(11-20)-oriented rhombohedral CdZnSSe surface (#160), slab thickness = 4.1 Å by HSE06@PBE -> calculated Eg (direct) 3.184 eV [experimental value: Cd0.5Zn0.5S0.5Se0.5 (wurtzite, P63mc): band gap = 2.43 eV (film, 300 K, optical transmission)]
monoclinic SnPtS2Se2 (#10) by HSE06@PBE -> calculated Eg (direct) 0.973 eV
(001)-oriented monoclinic MgTiO3 surface (#12), slab thickness = 11.8 Å by DFT-LDA -> calculated Eg (direct) 2.280 eV [experimental value: bulk MgTiO3 (geikielite, R-3): band gap = 3.7 eV]
(11-20)-oriented trigonal ordered In0.5Al0.5N surface (#156), slab thickness = 8.3 Å by HSE06@PBE -> calculated Eg (direct) 2.110 eV [experimental value: In0.5Al0.5N (alloy, wurtzite, P63mc): optical gap = 2.56 eV (film, sputtered on sapphire, degenerate n-type 10^20-10^21 cm-3, Burstein-Moss shifted)]